Calculated properties

Task: estimate the HSE06@PBE result for potassium hexabromoselenate (space group Fm3̄m, cubic) (+2% [111] uniaxial strain).
Answer: calculated band gap 2.5 eV

Q: What does r2SCAN give for GaIn₂As₃ (space group P3m1, trigonal)?
A: The elastic constant C44 is 28.54 GPa, the Poisson's ratio (Hill average) is 0.274, the Vickers hardness (empirical estimate) is 4.875 GPa, the longitudinal speed of sound in a polycrystal is 4.357 km/s, the transverse speed of sound in a polycrystal is 2.432 km/s and the elastic Debye temperature is 270.1 K.

Task: estimate the r2SCAN result for Ba2CaWO6 (space group I4/m) (remark: doubtful: it includes the strain energy of another functional's geometry).
Answer: energy of formation -3.1 eV per atom

Task: estimate the PBE result for ZrHfN₂ (space group P6̄m2, hexagonal) (+1% [11̄00] uniaxial strain).
Answer: lattice constant a 3.195 Å, lattice constant c 5.463 Å, density 10.30 g/cm³, mean distance to the nearest neighbour 2.279 Å, shortest distance from N to its first shell of neighbours 2.273 Å and longest distance from N to its first shell of neighbours 2.313 Å

Task: estimate the PBE result for SnNi₂Au (space group Ama2, orthorhombic).
Answer: volume 15 Å³ per atom

Q: What does PBE give for RhNiCu (space group I4mm) (-1% biaxial strain in the (001) plane) (remark: doubtful)?
A: The mean in-plane stress, positive in tension is -1.298 GPa.

Task: estimate the PBEsol result for Sn₃Ag₅Ni₄ (space group P3m1, trigonal) (at 4.5 gigapascals).
Answer: volume 15 Å³ per atom

Q: What does r2SCAN give for TaAlPb₂O₆ (space group P4/mmm, tetragonal)?
A: The volume is 12 Å³ per atom.

Task: estimate the GW (G0W0 from PBE) result for HgCdMgTe₃ (space group P3m1, trigonal).
Answer: calculated smallest direct gap 0.817 eV

Q: What does PET-OMat-S (machine-learned potential) give for AuScSi (space group P6̄m2, hexagonal)?
A: The volume is 18 Å³ per atom.
Measurements on it find a volume of 17.42 Å³/atom (diffraction).

Task: estimate the SevenNet-0 (machine-learned potential) result for AuScO3 (space group C2/c).
Answer: energy of formation -1.8 eV per atom

Task: estimate the LDA (VWN) result for BN (space group Fmm2) (remark: doubtful: it includes the strain energy of another functional's geometry).
Answer: energy relative to the P-6m2 structure 2.12 meV/atom

Task: estimate the RPBE result for Cd3Mg3S5Se (space group Pmm2).
Answer: volume 21 Å³ per atom

Task: estimate the HSE06@PBE result for AlGa₃N₄ (space group P3m1, trigonal) (at 10 gigapascals).
Answer: calculated smallest direct gap 4.053 eV
In the lab, AlGa3N4 (alloy, P63mc) shows a band gap of 3.95 eV (film, 106 nm, 300 K, spectroscopic ellipsometry).

Q: What does LDA give for Sc₂SeTe₂ (space group R3̄m, rhombohedral)?
A: The elastic constant C33 is 54.44 GPa, the elastic constant C44 is 18.51 GPa and the Poisson's ratio (Hill average) is 0.216.

Task: estimate the optB88-vdW result for Ti4Pt3PdSi8 (space group Pm).
Answer: density of states within about 0.4 eV of the Fermi level 0.576 states/eV per atom

Task: estimate the LDA result for gold diantimonide (space group Pa3̄, cubic).
Answer: lattice constant a 6.625 Å, density 10.06 g/cm³ and mean distance to the nearest neighbour 2.747 Å
In the lab, AuSb2 (Pa-3) shows a = 6.64 Å (C2 (pyrite type)) and a density of 9.9 g/cm³ (aurostibnite).

Task: estimate the revPBE result for C40 titanium disilicide.
Answer: density of states within about 0.2 eV of the Fermi level 0.416 states/eV per atom

Task: estimate the PBE result for Ga₂YLaO₆ (space group P4/mmm, tetragonal) (same cell size and shape as LaYAl₂O₆).
Answer: bulk modulus 261 GPa

Q: What does PET-MAD-S 1.6 (machine-learned potential) give for NbTaS₈ (space group P422, tetragonal)?
A: The volume is 19 Å³ per atom.

Q: What does r2SCAN give for TaCrSr₃O₇ (space group I4mm, tetragonal)?
A: The calculated gap between filled and empty bands at the mesh's k-points, which can be wider than the band gap (0 if under 0.1 eV) is 0.00 eV.

Q: What does PBE give for Ba2HgB2O6 (space group R-3m) (at 12 GPa)?
A: The lattice constant a is 5.408 Å, the lattice constant c is 16.70 Å, the density is 6.984 g/cm³, the mean distance to the nearest neighbour is 1.707 Å, the shortest distance from O to its first shell of neighbours is 1.377 Å and the longest distance from O to its first shell of neighbours is 1.377 Å.

Task: estimate the PBE0@PBE result for MgGe₂ZrO₅ (space group P3m1, trigonal).
Answer: calculated band gap 3.1 eV

Task: estimate the PET-MAD-S 1.6 (machine-learned potential) result for MoPF (space group P-6m2) (remark: doubtful: it includes the strain energy of another functional's geometry).
Answer: energy of formation -0.8 eV per atom